{"formula": "CuZnGaSe3", "sg": "P1, triclinic", "case": "Cm order with 71% unlike pairs", "xc": "PET-OMat-S (machine-learned potential)", "volume [Å³/atom]": 23.0}
{"formula": "MgGeN2", "sg": "R-3m", "case": "+0.5% uniaxial strain along [1-100]", "xc": "GGA-PBEsol", "volume [Å³/atom]": 9.5}
{"formula": "MoNi3", "sg": "P63/mmc, hexagonal", "xc": "vdW-DF3-opt1", "volume [Å³/atom]": 11.4, "experiment": "MoNi3 (Pmmn): volume = 11.90 Å³/atom (diffraction)"}
{"formula": "MoCl6", "sg": "P-31m, trigonal", "xc": "PET-OMat-S+D3(BJ) (machine-learned potential)", "volume [Å³/atom]": 25.1}
{"formula": "ScInS2", "sg": "R3m, rhombohedral", "case": "at 3 GPa", "xc": "r²SCAN", "volume [Å³/atom]": 21.5}
{"formula": "AgGa4AlSe8", "sg": "P-42m, tetragonal", "xc": "r²SCAN", "volume [Å³/atom]": 25.0}
{"formula": "As2O5", "sg": "C2/c", "xc": "r²SCAN", "volume [Å³/atom]": 11.3, "experiment": "As2O5 (P212121): volume = 12.07 Å³/atom (diffraction)"}
{"formula": "ordered Sn0.75Ge0.25O2", "sg": "Immm, orthorhombic", "case": "-0.8% biaxial strain in the (001) plane", "xc": "GGA-PBEsol", "volume [Å³/atom]": 11.4}
{"formula": "Nb5Mn4Ni", "sg": "P4/mmm, tetragonal", "xc": "r²SCAN", "volume [Å³/atom]": 14.2}
{"formula": "In2Ga2BAs5", "sg": "Imm2, orthorhombic", "case": "Imm2 order with 60% unlike pairs", "xc": "GGA-PBEsol", "remark": "doubtful: it relaxed to a cell whose proportions differ from the given one's by over 8%", "volume [Å³/atom]": 22.8}
{"formula": "Hg2C", "sg": "Fm-3m, cubic", "xc": "HSE", "volume [Å³/atom]": 17.8}
{"formula": "ZrTa3Pt2Ge4", "sg": "P1, triclinic", "case": "P1 order with 50% unlike pairs", "xc": "GGA-PBEsol", "volume [Å³/atom]": 16.6}
{"formula": "CuOCl", "sg": "Pna21, orthorhombic", "xc": "rVV10", "volume [Å³/atom]": 17.6}
{"formula": "PdAgF4", "sg": "C2/m, monoclinic", "xc": "HSE", "volume [Å³/atom]": 15.5}
{"formula": "half-Heusler YNiSb", "xc": "PET-OMat-S (machine-learned potential)", "volume [Å³/atom]": 21.4, "experiment": "volume = 20.96 Å³/atom (diffraction)"}
{"formula": "SrMnTeO6", "sg": "P312, trigonal", "xc": "HSE", "volume [Å³/atom]": 13.4}